First-principles data

W$_4$S$_3$Se$_5$ (Cm, No. 8) was studied in r²SCAN+rVV10 (remark: doubtful: it includes the strain energy of another functional's geometry), where its E$_f$ equals -0.7 eV atom⁻¹.
AlSc$_3$N$_4$ (Cmmm, No. 65) was studied in PET-OMat-S (machine-learned potential), where its E$_f$ equals -1.7 eV atom⁻¹.
Within GGA-PBE, TiZrHf$_2$Si$_4$ (Pm, No. 6) (remark: doubtful: it includes the strain energy of another functional's geometry) is found to have an E$_f$ of -0.9 eV atom⁻¹.
Ge2Si5C5 (Cm) was studied in PET-OMAD-S (machine-learned potential), where its E$_f$ equals 0.5 eV atom⁻¹.
Within PET-OMat-S+D3(BJ) (machine-learned potential), Bi$_2$Li$_5$Na (P3m1, No. 156) is found to have an E$_f$ of -0.5 eV atom⁻¹.
HfScH$_4$ (R$\bar{3}$m, No. 166) was studied in GGA-PBEsol, where its E$_f$ equals -0.7 eV atom⁻¹.
wurtzite InN (P63mc) was studied in GGA-PBEsol, where its E$_f$ equals 0.0 eV atom⁻¹. Measurements on InN (P63mc) find a formation enthalpy of -4.1 kcal/mol (298.15 K).
Within GGA-PBE, Bi2S3 (C2/m) (remark: doubtful: it includes the strain energy of another functional's geometry) is found to have an E$_f$ of -0.3 eV atom⁻¹. Experiment gives Bi2S3 (Pnma) a formation enthalpy of -143.1 kJ/mol, or -0.2966 eV/atom (298 K, tabulated standard enthalpy of formation).
InScYN$_3$ (P$\bar{3}$m1, No. 164) (P$\bar{3}$m1 chemical order, 0% hetero-pairs) was studied in optB88-vdW (remark: doubtful: it includes the strain energy of another functional's geometry), where its E$_f$ equals -1.3 eV atom⁻¹.
HfAl$_2$BaO$_6$ (P4/mmm, No. 123) was studied in LDA (remark: doubtful: it includes the strain energy of another functional's geometry), where its E$_f$ equals -3.4 eV atom⁻¹.
Pb$_6$S$_3$SeTe$_2$ (C2/m, No. 12) was studied in r²SCAN+rVV10 (remark: doubtful: it includes the strain energy of another functional's geometry), where its E$_f$ equals -0.6 eV atom⁻¹.
Within SevenNet-l3i5 (machine-learned potential), MoTiSe$_4$ (P$\bar{6}$m2, No. 187) (remark: doubtful: it includes the strain energy of another functional's geometry) is found to have an E$_f$ of -0.8 eV atom⁻¹.
CuSnZn2O4 (C2/m) was studied in LDA (remark: doubtful: it includes the strain energy of another functional's geometry), where its E$_f$ equals -1.2 eV atom⁻¹.
Within MACE-MPA-0 (machine-learned potential), InScSi2O7 (C2) is found to have an E$_f$ of -2.9 eV atom⁻¹.
Sn$_4$S$_7$Se (P3m1, No. 156) was studied in GGA-PBEsol (remark: doubtful: it includes the strain energy of another functional's geometry), where its E$_f$ equals -0.4 eV atom⁻¹.
Bi$_2$Y (Cmce, No. 64) was studied in r²SCAN+rVV10 (remark: doubtful: it includes the strain energy of another functional's geometry), where its E$_f$ equals -0.7 eV atom⁻¹.
ThRu2Si2 (I4/mmm) was studied in r²SCAN, where its E$_f$ equals -1.0 eV atom⁻¹.
Within PET-OMat-S (machine-learned potential), TlSe-type GaInSe$_2$ is found to have an E$_f$ of -0.5 eV atom⁻¹.
Within revPBE, ZnMg$_2$ (P$\bar{6}$m2, No. 187) is found to have an E$_f$ of 0.0 eV atom⁻¹.
MnCo$_2$Fe$_3$ (Cmmm, No. 65) was studied in GGA-PBEsol (remark: doubtful: it includes the strain energy of another functional's geometry), where its E$_f$ equals 0.1 eV atom⁻¹.
anti-K2NiF4-type Ca$_4$Sb$_2$O was studied in GGA-PBE, where its E$_f$ equals -1.6 eV atom⁻¹.
WMoB4 (P-3m1) (P-3m1 order with 0% unlike pairs) was studied in MACE-MPA-0 (machine-learned potential), where its E$_f$ equals -0.4 eV atom⁻¹.
Within GGA-PBEsol, Ga$_4$AsSb$_3$ (P$\bar{4}$3m, No. 215) is found to have an E$_f$ of -0.2 eV atom⁻¹.
La$_4$P$_2$Te$_3$ (P$\bar{6}$m2, No. 187) was studied in GGA-PBEsol, where its E$_f$ equals -0.9 eV atom⁻¹.